First-principles data

With PET-OMAD-S (machine-learned potential), we obtain for monoclinic GaAl3N4 (gallium aluminum nitride) [Cm, No. 8] a θD from elastic constants of 787.2 K.

Calculations on Sr4In6O12Te [I-43m] with LAK (remark: doubtful: it includes the strain energy of another functional's geometry) yield a formation energy from the elements of -2.14 eV per atom.

Calculations on tetragonal Cu4TiSe4 (copper titanium selenide) [I-42m, No. 121] with PET-OMat-S (machine-learned potential) (remark: without LO-TO splitting) yield a maximum zone-center phonon frequency (no LO-TO splitting) of 311 cm⁻¹.

Calculations on tetragonal Ta2Ba2Se2OF2 [I4/mmm, No. 139] with HSE06 yield a formation energy from the elements of -2.20 eV per atom.

Calculations on zircon-type GdAsO4 (+3.38% shear strain between [110] and [001]) with HSE06 yield a maximum atom-resolved spin moment of 6.946 Bohr magnetons, an elastic strain energy of 2.825 meV per atom and a τ of 1.968 GPa.

With mBJ, we obtain for Cd3Mg2S4Te [R3m] a calculated band gap Eg of 1.84 eV.

With HSE06, we obtain for tetragonal MoZnSb (molybdenum zinc antimonide) [I4mm, No. 107] (remark: doubtful: it includes the strain energy of another functional's geometry) a formation energy from the elements of 0.17 eV per atom.

With r2SCAN, we obtain for hexagonal intermetallic LaAu4Sn [P6/mmm, No. 191] a formation energy from the elements of -0.50 eV per atom.

With HSE06, we obtain for monoclinic HfZr2N (hafnium zirconium nitride) [C2, No. 5] (+1% uniaxial strain along [100]) a volume per atom of 18.0 A^3/atom.

Calculations on cubic ScNi4Sb (scandium nickel antimonide) [F-43m, No. 216] with r2SCAN yield a formation energy from the elements of -0.34 eV per atom.

Experiment gives unstrained WBaO4 (I41/a) a refractive index of 1.84. With PBEsol, we obtain for scheelite-type WBaO4 (+3% biaxial strain in the (001) plane) a min. optical phonon freq. at Γ (imag. as negative) of 65.80 cm⁻¹, an average high-frequency dielectric constant of 3.492, a directionally averaged long-wavelength refractive index of 1.869 and a birefringence Δn (ne − no) of 0.002.

Calculations on monoclinic Sn2Ge3Si3 [Pm, No. 6] with r2SCAN yield a volume per atom of 24.4 A^3/atom.

With mBEEF, we obtain for tetragonal WTi3CN3 [P4/mmm, No. 123] a formation energy from the elements of -1.19 eV per atom.

With HSE06+BSE, we obtain for FrRb2TaO4 [I-42m] (+1% biaxial strain in the (001) plane) a lowest direct exciton binding energy of 0.745 eV and a refractive index at λ = 589 nm from the Bethe–Salpeter equation of 1.781.

With r2SCAN, we obtain for tetragonal intermetallic Au3Cu [I4/mmm, No. 139] (+2.4% biaxial strain in the (100) plane, other dimensions held) a mean NN distance of 2.859 angstrom, a shortest Au–neighbor distance in the first coordination shell of 2.857 angstrom and a maximum distance from Au to its first-shell neighbors of 2.928 angstrom.

Calculations on orthorhombic intermetallic TiTaAgAl [Pmmm, No. 47] (on the lattice of TiTaRuAl) with HISS yield a DOS near EF (about ±0.2 eV) of 0.691 states/eV per atom and a ⟨vF⟩ of 5.163 10⁵ m/s.

With PBE0-1/3+SOC, we obtain for CsAuF6 [R-3m] (-1% biaxial strain in the (0001) plane) a calculated band gap Eg of 6.44 eV.

Calculations on triclinic GaScZnSe3Te [P1, No. 1] with r2SCAN yield a static relative permittivity of 10.1.

In the lab, CdO (Fm-3m) shows a smallest direct gap of 2.3 eV (rocksalt, optical band gap). Calculations on rock-salt CdO with HSE12 yield a calculated minimum direct energy gap of 2.702 eV.

Experimentally, unstrained Co3W (P63/mmc) has a volume of 11.69 Å³/atom (diffraction). With r²SCAN+rVV10, we obtain for D019 Co3W [P63/mmc, No. 194] (-2% uniaxial strain along [0001]) a volume per atom of 11.1 A^3/atom.

With PET-MAD-S 1.6 (machine-learned potential), we obtain for tetragonal Ta2W2Si7Ge [I4mm, No. 107] a min. optical phonon freq. at Γ (imag. as negative) of 132.0 cm⁻¹.

Calculations on orthorhombic GeSi3 [Pmmn, No. 59] (+1.5% biaxial strain in the (001) plane) with Tersoff (force field) yield a volume per atom of 21.0 A^3/atom.

With PET-OMat-S (machine-learned potential), we obtain for monoclinic intermetallic Sr4PtPd [C2/m, No. 12] (on the lattice of Ba4PtPd) (remark: without LO-TO splitting) a maximum zone-center phonon frequency (no LO-TO splitting) of 158 cm⁻¹.

In experiments on unstrained SiO2 (P42/mnm), the optical gap is 8.75 eV (single crystal, 290 K, optical absorption threshold). Calculations on β-cristobalite SiO2 [I-42d, No. 122] (+1.6% biaxial strain in the (001) plane, other dimensions held) with MS2 yield a calculated minimum direct energy gap of 6.108 eV.

Experimentally, unstrained InP (zincblende, F-43m) has a band gap of 1.34 eV (300 K, direct). Calculations on zinc-blende InP [F-43m, No. 216] (+2% biaxial strain in the (110) plane, other dimensions held) with r2SCAN yield a calculated minimum direct energy gap of 0.715 eV.

Calculations on SrTiV2O8 [P-3m1] with r²SCAN+D3(BJ) yield a volume per atom of 14.4 A^3/atom.

Calculations on trigonal MoTiS2Te2 [P3m1, No. 156] (+4.5% shear strain between [11-20] and [0001]) with rVV10 (remark: without LO-TO splitting) yield a maximum zone-center phonon frequency (no LO-TO splitting) of 374 cm⁻¹.

Calculations on 1T-NbSe2 [P-3m1, No. 164] (at 8 GPa) with rVV10 yield a relative volume change of -11.74 %.

Calculations on CaClI [C2/m] (+3% uniaxial strain along [001]) with HSE06+D3 (remark: without LO-TO splitting) yield a maximum zone-center phonon frequency (no LO-TO splitting) of 234 cm⁻¹.

Calculations on monoclinic Lu4S4TeSe [C2/m, No. 12] with SG4 yield a formation energy from the elements of -1.81 eV per atom.

With PBEsol, we obtain for orthorhombic CaMgHf2O6 (calcium magnesium hafnium oxide) [Imm2, No. 44] a me* of 0.59 m₀.

With PBEsol, we obtain for LaSnSbO6 [P312] a me* of 0.45 m₀.